{"compound": "rutile HfO2", "method": "GW (G0W0@LDA)", "computed bandgap energy [eV]": 5.9, "expt.": "HfO2 (phase not stated): band gap 6.0 eV"}
{"compound": "tetragonal AlSc4N5", "space_group": "#87", "method": "PET-OMat-S (machine-learned potential)", "elastic modulus C44 [GPa]": 165.0, "Poisson's ratio (Hill)": 0.206, "longitudinal sound speed in the polycrystalline material [km s⁻¹]": 9.733, "isotropic aggregate V_S [km s⁻¹]": 5.921, "Debye temperature from elastic constants [K]": 875.7}
{"compound": "InGaSSe", "space_group": "P-6m2", "method": "r2SCAN+D3(BJ)", "remark": "doubtful: it includes the strain energy of another functional's geometry", "enthalpy of formation [eV per atom]": -0.7}
{"compound": "TiNI", "system": "two-dimensional structure, uniaxially strained by +1% along a shortest lattice vector", "method": "MS2", "E_vac − E_VBM [eV]": 5.5}
{"compound": "cubic Pd", "space_group": "#225", "method": "GGA-PBEsol", "DOS near E_F (about ±0.2 eV) [states/eV per atom]": 2.120, "average band velocity magnitude at E_F [10⁵ m/s]": 2.958, "Hill shear modulus [GPa]": 53.21, "Young's modulus (Voigt–Reuss–Hill average) [GPa]": 146.8, "elastic modulus C11 [GPa]": 245.6, "elastic modulus C12 [GPa]": 182.9, "expt.": "shear modulus 48.3 GPa, Young's modulus 121 GPa, C11 234.1 GPa (0 K, low-temperature limit), C12 176 GPa (fcc, 298 K)"}
{"compound": "orthorhombic ZnB4Sn", "space_group": "#47", "system": "at a pressure of 8 GPa", "method": "PET-MAD-S 1.6 (machine-learned potential)", "remark": "doubtful: it relaxed to a cell whose proportions differ from the given one's by over 8%", "atomic volume [Å3/atom]": 10}
{"compound": "HfTiS2Se2", "system": "sheet, +2% biaxial strain in its plane", "method": "GGA-PBEsol", "electron work function [eV]": 5.6}
{"compound": "4H-ZnS", "space_group": "#186", "system": "initial structure: P63mc, variant 2", "method": "PBE0@PBE", "computed minimum direct band gap [eV]": 4.217, "expt.": "band gap 3.85 eV (4H)"}
{"compound": "ReSTe", "system": "two-dimensional structure", "method": "PW91+SOC", "remark": "doubtful", "electron work function [eV]": 3.9}
{"compound": "tetragonal Ba2ZrTiO6", "space_group": "#123", "system": "ε_biax = +2% in the (001) plane, all other strains zero", "method": "rigid-ion Morse (force field)", "E_strained − E_unstrained [meV per atom]": 12.96, "mean in-plane normal stress in the tension-positive convention [GPa]": 7.121}
{"compound": "trigonal ZnHg5Te6", "space_group": "#157", "method": "Stillinger-Weber (force field)", "elastic modulus C44 [GPa]": 13.82, "Poisson's ratio (Hill)": 0.344, "longitudinal sound speed in the polycrystalline material [km s⁻¹]": 2.883, "isotropic aggregate V_S [km s⁻¹]": 1.407, "Debye temperature from elastic constants [K]": 147.1}
{"compound": "orthorhombic Ti2NbAl5", "space_group": "#25", "system": "(100) in-plane biaxial strain of -1%", "method": "LDA", "computed bandgap energy [eV]": 0.0}
{"compound": "cubic Al3BN4", "space_group": "#215", "system": "(001) in-plane biaxial strain of +3.6%", "method": "GGA-PBEsol", "lowest ω_opt(Γ) (< 0 if imaginary) [1/cm]": 317.8, "average ε_∞": 4.991, "directionally averaged long-wavelength refractive index": 2.234, "birefringence n_∥ − n_⊥ relative to the optic axis": 0.006}
{"compound": "MnHg2S3", "space_group": "I-4m2", "method": "GGA-PBEsol", "maximum site-projected spin moment [Bohr magnetons]": 3.788}
{"compound": "Ge3SiC2", "space_group": "P3m1", "system": "at 8 GPa", "method": "r²SCAN", "atomic volume [Å3/atom]": 15}
{"compound": "alpha-Ga4GeO8", "space_group": "C2/m", "method": "PBE+D3(BJ)", "mean radius of the first coordination shell around the oxygen site [Å]": 1.941}